orthorhombic ordered Ge0.25Si0.75O2 (Pmmm), pressure: 15 GPa
functional: DFT (PBEsol)
mean electron effective mass: 0.48 m_e

NaLaAl2As2 (Pm)
functional: DFT (PBE)
remark: doubtful
mean electron effective mass: 0.40 m_e

cubic aluminum antimonide (AlSb) (F-43m), -2.4% [110] uniaxial strain
functional: DFT-LDA
calculated band gap: 0.94 eV
measured: unstrained AlSb (sphalerite, F-43m): band gap 1.6 eV (298 K)

hexagonal calcium sulphate (CaSO4) (P6222)
functional: HSE06@PBE
calculated smallest direct gap: 7.698 eV

NiCoSi2 (P4/mmm)
functional: DFT (PBE)
formation energy: -0.35 eV/atom

rhombohedral NiCoO2 (R-3m), (0001) biaxial strain, ε = +1.5%
functional: DFT (PBEsol)
strain normal to the (0001) plane: -0.845 %

orthorhombic NbMoC2 (Pmm2), (001) biaxial strain, ε = +1%
functional: DFT-LDA
volume: 10.8 Å³/atom

monoclinic ordered Sn0.375Ge0.625 (Pm), pressure: 1 GPa
functional: vdW-DF-cx
density of states within about 0.4 eV of the Fermi level: 0.079 states/eV per atom

trigonal ordered Ga0.5Al0.5Sb (P3m1)
functional: GLLB-SC
calculated smallest direct gap: 0.786 eV

cubic CsNaMnF6 (F-43m)
functional: MACE-MPA-0 (machine-learned potential)
volume: 18.5 Å³/atom

In3Se2S (Cm), +3% biaxial strain in the (001) plane, other dimensions held
functional: SevenNet-0+D3(BJ) (machine-learned potential)
energy relative to the unstrained cell: 14.02 meV/atom
mean in-plane stress, positive in tension: 2.396 GPa

BiSbTe3, two-dimensional crystal
functional: DFT (PBE)
ionization energy: 5.24 eV

monoclinic MnSeTe (P21/c), -2.4% [001] uniaxial strain
functional: PET-OMat-S (machine-learned potential)
volume: 18.8 Å³/atom

brookite titania (Pbca)
functional: PBEsol0
calculated band gap: 4.54 eV
measured: band gap 3.2 eV (brookite, approximate)

double perovskite La2CrFeO6 (R-3)
functional: MACE-MPA-0 (machine-learned potential)
remark: not the ground state; without LO-TO splitting
highest zone-center phonon frequency: 561 cm-1

rhombohedral HfNiSi4 (R-3m)
functional: MACE-MPA-0 (machine-learned potential)
elastic constant C44: 77.27 GPa

cubic InBSCl4 (F-43m)
functional: PET-MAD-S 1.6 (machine-learned potential)
remark: without LO-TO splitting
highest zone-center phonon frequency: 676 cm-1

cubic CsNaNiF6 (F-43m)
functional: DFT (PBEsol)
density: 3.638 g/cm³
mean distance to the nearest neighbour: 2.057 Å
lattice constant a: 8.434 Å
mean distance from the Na site to its 12 nearest neighbours: 2.999 Å

trigonal Ga3As2P (P3m1), keeping the In3As2P lattice
functional: DFT (PBEsol)
mean distance to the nearest neighbour: 2.580 Å
mean distance from the Ga site to its 4 nearest neighbours: 2.607 Å

orthorhombic RhCuAl4 (Cmmm)
functional: PET-OMat-S (machine-learned potential)
lowest optical phonon at the zone centre (negative if imaginary): -138.0 cm⁻¹

monoclinic HfSi2GeO8 (Pm)
functional: SevenNet-l3i5 (machine-learned potential)
volume: 14.5 Å³/atom

MoVS4, two-dimensional crystal, keeping the HfVS4 lattice
functional: DFT (PBE)
density of states within about 0.2 eV of the Fermi level: 0.655 states/eV per atom
spin polarisation near the Fermi level: -4.26 %
largest spin moment on one atom: 0.781 μB

Sn4S3Se4Te (P3m1), +3% uniaxial strain along [0001]
functional: r²SCAN+D3(BJ)
volume: 26.4 Å³/atom

orthorhombic ordered Sn0.5Ge0.5 (Pmna), (001) biaxial strain, ε = -0.5%
functional: DFT (PBEsol)
density of states within about 0.2 eV of the Fermi level: 0.105 states/eV per atom
energy relative to the unstrained cell: 0.417 meV/atom
mean in-plane stress, positive in tension: -0.424 GPa

cubic MgZnAl4O8 (F-43m), (111) biaxial strain, ε = +0.75%
functional: DFT (PBEsol)
volume: 9.6 Å³/atom

tetragonal NaHgSc2Te4 (P4/mmm)
functional: DFT (PBE)
volume: 27.8 Å³/atom

Zn3S2Se (Imm2), -1% biaxial strain in the (010) plane
functional: PBE0@PBE
calculated smallest direct gap: 3.657 eV

cubic MgYAuIn (F-43m)
functional: DFT (PBE)
density of states within about 0.2 eV of the Fermi level: 0.346 states/eV per atom
mean Fermi velocity: 8.215 10⁵ m/s

tetragonal LaOF (P4/nmm)
functional: DFT (PBEsol)
hole mass (harmonic mean over directions): 2.410 m_e

AlNbO4 (P-4m2)
functional: DFT-LDA
density: 5.359 g/cm³
mean distance to the nearest neighbour: 1.892 Å
lattice constant a: 3.357 Å
lattice constant c: 5.056 Å
mean distance from the Al site to its 4 nearest neighbours: 1.892 Å

trigonal ordered In0.5Sc0.5N (P3m1)
functional: r²SCAN+rVV10
remark: doubtful: it includes the strain energy of another functional's geometry
formation energy: -1.14 eV/atom

cubic CuAlCr4S8 (F-43m), (001) biaxial strain, ε = -1.5%
functional: DFT (PBEsol)
largest spin moment on one atom: 3.023 μB
measured: unstrained CuAlCr4S8 (F-43m): ordered moment 2.2 μB (for Cr, 2 K, powder neutron diffraction)